DFT results

orthorhombic Cs₂AgAuTiS₄ (space group C222, no. 21), under 2 GPa pressure; DFT-PBEsol; softest optical mode frequency at q = 0 (negative if unstable) 40.16 cm^-1; average ε_∞ 6.024; zero-frequency electronic refractive index (directional average) 2.454
trigonal GaB₂NAs₂ (space group P3m1, no. 156), under 6 GPa pressure; PBE0; computed minimum direct band gap 1.720 eV
Zr2MgIn (space group Pmmm); HISS; transverse wave speed c_T in a polycrystalline solid 2.761 km/s; θ_D from elastic constants 327.6 K
trigonal Hf₂Ti₂C (space group P3̄m1, no. 164); HSEsol; DOS near E_F (about ±0.2 eV) 0.409 states/eV per atom; Hill shear modulus 94.06 GPa; E_VRH 229.8 GPa; stiffness matrix element C11 300.1 GPa; stiffness matrix element C12 85.41 GPa; stiffness matrix element C13 54.06 GPa
tetragonal CsNaZn₂P₂ (space group P4mm, no. 99); PET-OMat-S (machine-learned potential); softest optical mode frequency at q = 0 (negative if unstable) 57.29 cm^-1
MnRh (space group Pm-3m), +0.8% biaxial strain in the (110) plane; DFT (r2SCAN); density 9.399 g/cm3; ⟨d_NN⟩ 2.614 Å; shortest Mn nearest-neighbour distance 2.614 Å; d_max from Mn to its first coordination shell 2.638 Å; out-of-plane strain normal to (110) -0.590 %
W2Ti2S7Se (space group P3m1), +3% biaxial strain in the (0001) plane; DFT (LDA); DOS near E_F (about ±0.4 eV) 0.330 states/eV per atom
RuAl3 (space group P-3m1); DFT-PBEsol; atomic volume 15.1 Å³/atom
tetragonal AcAgOSe (space group P4/nmm, no. 129), +0.5% isotropic strain within the (110) plane; HISS; computed minimum direct band gap 2.379 eV
Ta5Rh2 (space group I4/mmm); r2SCAN+rVV10; atomic volume 16.7 Å³/atom
trigonal CdBeSSe (space group P3m1, no. 156); DFT-PBEsol; formation energy -0.67 eV atom⁻¹
trigonal Ge₅Si₂C (space group P3m1, no. 156); hybrid DFT (HSE06) (remark: without LO-TO splitting); top zone-centre optical mode 755 cm^-1
RbYLuF7 (space group Amm2); DFT-PBEsol; compression modulus 62 GPa
monoclinic RbKPb₂S₃ (space group Cm, no. 8); BEEF-vdW; computed energy band gap 1.11 eV
Mn₂AlB₂ MAB phase, under biaxial strain of +3% in the (001) plane, other dimensions fixed; BEEF-vdW; DOS near E_F (about ±0.2 eV) 0.519 states/eV per atom; spin polarization around the Fermi energy 29.11 %; largest atomic spin magnetic moment 0.528 μB; total energy per atom referenced to zero strain 26.73 meV/atom; half-trace of the in-plane stress tensor (compression negative) 14.67 GPa; vs expt.: unstrained Mn2AlB2 (Cmmm): ordered moment = 0.71 μB (for Mn, at 1.6 K, by neutron diffraction)
HP-Bi₂O₃, under biaxial strain of +1.6% in the (0001) plane, other dimensions fixed; r2SCAN0+SOC; computed energy band gap 3.73 eV; vs expt.: unstrained Bi2O3 (α): band gap = 2.85 eV (indirect)